First-principles data

BaSrHf2O6 (P4/mmm), +1.6% uniaxial strain along [100], other dimensions held
functional: AM05
calculated Eg: 3.5 eV

tetragonal BaC2 (I4/mmm)
functional: GW (G0W0 from PBE)
calculated Eg: 3.3 eV

trigonal Mo1 Se3 Te1 W1 (P3m1), -0.75% uniaxial strain along [11-20]
functional: GW (G0W0 from PBE)
remark: doubtful
calculated Eg: 1.0 eV

tetragonal Al1 N2 Sc1 (P4/mmm)
functional: PBE0
calculated Eg: 2.6 eV

monoclinic Sn1 Ta1 Te4 (P2/m)
functional: rVV10
calculated Eg: 0.0 eV

trigonal Cd1 Mg1 S4 Zn2 (P3m1), -1% uniaxial strain along [0001]
functional: GLLB-SC
calculated Eg: 3.0 eV

Se4 V1 Zr1, 2D form, +3.6% biaxial strain in its plane
functional: GGA-PBEsol
calculated Eg: 0.0 eV

wurtzite SiGe (P63mc)
functional: HSE
calculated Eg: 1.0 eV
experimental value: Si0.5Ge0.5 (alloy, amorphous): optical gap 1.45 eV (film, hydrogenated a-Si,Ge:H, about 50 at.% Ge, glow discharge, Tauc plot)

Heusler LuAu₂In
functional: GGA-PBE
calculated Eg: 0.0 eV

CdZnSeS (Pmm2), -2% biaxial strain in the (001) plane
functional: GW (G0W0 from PBE)
calculated Eg: 1.6 eV
experimental value: Cd0.5Zn0.5S0.5Se0.5 (wurtzite, P63mc): band gap 2.43 eV (film, 300 K, optical transmission)

Hf1 S1 Se1, 2D form
functional: HSE
calculated Eg: 1.4 eV

trigonal As2 Ga1 In1 (P3m1)
functional: HSE
calculated Eg: 0.2 eV
experimental value: Ga0.5In0.5As (alloy): band gap 0.8 eV (polycrystal, 100 K, direct, n = 5e16 to 2.5e18 cm-3, photoconductivity)

monoclinic Al5 In2 (C2/m)
functional: DFT-LDA
calculated Eg: 0.0 eV

2H-SiC
functional: HSE06@PBE
calculated Eg: 3.2 eV
experimental value: band gap 3.3 eV (2H)

Cs2KInI6 (Fm-3m)
functional: GGA-PBE
calculated Eg: 1.3 eV

cubic O6 Sr2 Ti1 Zr1 (Fm-3m), +2% biaxial strain in the (111) plane
functional: revPBE
calculated Eg: 2.2 eV